RbInSe (Cmcm) / r²SCAN / unit cell dimension a 4.113 Å / b-axis lattice constant 18.36 Å / unit-cell edge length c 5.376 Å / mass per unit volume 4.569 g cm⁻³ / average nearest-neighbor distance ⟨d_NN⟩ 3.000 Å / shortest bond length from Rb to its first coordination sphere 3.469 Å
zinc sulphide (P3m1, trigonal), under biaxial strain of -2% in the (11-20) plane / r²SCAN / mean atomic volume 19 Å³ per atom; vs expt.: unstrained ZnS (8-layer polytype, P63mc): volume = 19.71 Å³/atom (diffraction)
Sc4PAsBi2 (P2/m, monoclinic), P = 0.5 GPa / r²SCAN (remark: without LO-TO splitting) / ω_max(Γ) 283 cm^-1
ZrNbAl4 (P6/mmm, hexagonal) / LDA / mean atomic volume 17 Å³ per atom
Rb3TaS2Se2 (Fmm2) / PET-OMAD-S (machine-learned potential) / bulk modulus 16 GPa
MoO2 (Fm-3m) / r²SCAN / calculated electronic band gap 1.3 eV
CuGaC4N4 (P-43m, cubic), +0.75% strain applied along the [111] axis / r²SCAN / mean atomic volume 20 Å³ per atom
C54 TiGe2 (Fddd), -0.5% biaxial strain in the (001) plane / r2SCAN+SOC / mean atomic volume 16 Å³ per atom; vs expt.: unstrained TiGe2 (Fddd): volume = 15.97 Å³/atom (diffraction)
LaCr2Ge2C (P4/mmm, tetragonal) / rev-vdW-DF2 / magnetic moment per atom 0.4 μB/atom
LuSeCl (F-43m, cubic) / PBEsol+SOC / hole effective mass m_h* harmonically averaged over directions 0.595 m_0
CoNiGe4 (R-3m, rhombohedral), P = 2.5 GPa / GGA-PBEsol (remark: without LO-TO splitting) / ω_max(Γ) 255 cm^-1
CrCo2 (Immm, orthorhombic) / HSE (remark: doubtful: the cell isn't fully relaxed) / formation energy from the elements 0.1 eV/atom
Sr2MgTeO6 (C2/m, monoclinic) / HSE / calculated electronic band gap 4.5 eV
SrMg5As4 (P-3m1, trigonal) / r²SCAN (remark: without LO-TO splitting) / ω_max(Γ) 292 cm^-1
Zr2TaRu6Sn3 (Cmmm, orthorhombic) / rev-vdW-DF2 / density of states within about 0.4 eV of the Fermi energy 0.523 states/eV per atom
HfThF8 (I-4m2, tetragonal) / r²SCAN / calculated min. direct gap 7.264 eV
SbGaO2S (P4mm, tetragonal) / r²SCAN / effective mass of electrons 0.33 m_0
AgZn3InS5 (P1, triclinic), P = 2 GPa / HSE / calculated electronic band gap 2.5 eV
ScInAl2N4 (P2/m) / optB86b-vdW (remark: doubtful) / hole effective mass m_h* harmonically averaged over directions 0.568 m_0
TaTi2 (Cmmm, orthorhombic) / WC (remark: doubtful: it includes the strain energy of another functional's geometry) / formation energy from the elements 0.1 eV/atom
Li2CdSnBr6 (R3) / LDA / calculated electronic band gap 2.3 eV
Sr4ZnMg (P4/mmm, tetragonal) / HSE / formation energy from the elements -0.1 eV/atom
InGa2AlO6 (R-3, rhombohedral) / RPA@r2SCAN / formation energy from the elements -2.3 eV/atom
SrRh2B2N (I4/mmm, tetragonal), P = 10 GPa / LDA / calculated electronic band gap 0.0 eV
MoNi3 (P63/mmc) / GGA-PBEsol / elastic stiffness constant C33 454.7 GPa / elastic stiffness constant C44 83.02 GPa / Poisson's ratio (Hill) 0.323 / polycrystalline longitudinal elastic wave velocity v_l 6.306 km/s / transverse acoustic velocity v_T in polycrystalline form 3.224 km/s / θ_D from the mean sound velocity 476.7 K
ZrSnTe4 (I-4, tetragonal) / LDA / calculated min. direct gap 0.528 eV
Cs2SnHgBr6 (R-3, rhombohedral) / optB88-vdW (remark: doubtful: the gap is so narrow that the bands may be inverted) / hole effective mass m_h* harmonically averaged over directions 0.463 m_0
GaAl3As3Sb (Pmm2, orthorhombic) / r²SCAN / hole effective mass m_h* harmonically averaged over directions 0.218 m_0
B1 tantalum monocarbide, under biaxial strain of -1% in the (110) plane / PET-OMat-S (machine-learned potential) / frequency of the lowest Γ-point optical mode (negative values denote imaginary frequencies) 517.1 cm^-1
NbPt2S3Se3 (Cm, monoclinic) / rVV10 / mean atomic volume 22 Å³ per atom
In2Ga2AlN5 (R3m, rhombohedral) / r²SCAN / formation energy from the elements -0.5 eV/atom
Sr2GeI6 (R-3m) / rVV10 / bulk modulus 16 GPa